Calculated properties

[HSE06] Bi2MnTe4 (R-3m, no. 166): calculated band gap = 0.73 eV; vs lab value: band gap = 0.17 eV (single crystal, 30 K, infrared interband onset)